We ran HSE06 on thorium oxysulfide (ThOS) (P4/nmm, No. 129) and found that its calculated band gap is 1.99 eV. As measured, it has a band gap of 2.22 eV (single crystal, single-crystal optical absorption).